Simulation summary

Q: What does DFT-PBE give for Re4SSe5Te2 (Pm, monoclinic) (remark: doubtful: it includes the strain energy of another functional's geometry)?
A: The formation energy is -0.12 eV per atom.

Task: estimate the DFT (LDA) result for Co4GaGe3 (R3, rhombohedral) (+2% biaxial strain in the (11-20) plane, other dimensions held).
Answer: DOS within ~0.2 eV of EF 0.871 states/eV per atom, spin polarization ratio near the Fermi energy -30.90 % and largest local spin magnetic moment μ_spin 0.203 μB

Q: What does MACE-MPA-0 (machine-learned potential) give for LaTi3Si4 (Pm, monoclinic) (-2.4% biaxial strain in the (010) plane)?
A: The volume is 17.2 A^3/atom.

Measurements on SrZn2Sb2 (P-3m1) find a band gap of 0.27 eV (polycrystal, thermal gap from the Seebeck maximum).
Task: estimate the r2SCAN+D3(BJ) result for SrZn2Sb2 (P-3m1, trigonal).
Answer: theoretical E_gap 0.00 eV

Task: estimate the DFT-PBEsol result for MgZnO2 (P3m1).
Answer: orientationally averaged effective hole mass (harmonic average) 0.937 m0

Experiment gives unstrained NbN (Fm-3m) a band gap of 0 eV (a metal, no gap).
Q: What does PBE0@PBE give for NbN (I41md) (-2.25% biaxial strain in the (001) plane, other dimensions held)?
A: The theoretical E_gap is 1.43 eV.

Task: estimate the DFT-PBEsol result for In2GaAl3N6 (Cm, monoclinic) (-1.5% biaxial strain in the (001) plane).
Answer: volume 11.9 A^3/atom

Task: estimate the PBE+U result for Mg2Ni2Nb2O9 (P-3c1, trigonal).
Answer: volume 11.0 A^3/atom

Q: What does PBE+D3 give for GeSSe (P3m1, trigonal) (+0.5% uniaxial strain along [1-100]) (remark: without LO-TO splitting)?
A: The highest phonon wavenumber at q = 0 (without LO–TO splitting) is 347 cm-1.

Task: estimate the GFN1-xTB (tight binding) result for Ge5Si9 (R3m, rhombohedral) (remark: doubtful: the gap is so narrow that the bands may be inverted).
Answer: orientationally averaged effective hole mass (harmonic average) 0.271 m0

Task: estimate the DFT-PBE result for CaMgSeTe (R3m, rhombohedral).
Answer: formation energy -1.39 eV per atom

Q: What does DFT-PBEsol give for TaSTe (R3m, rhombohedral) (on the lattice of MoSTe)?
A: The DOS within ~0.2 eV of EF is 1.272 states/eV per atom and the average electron speed at the Fermi level is 1.958 10⁵ m/s.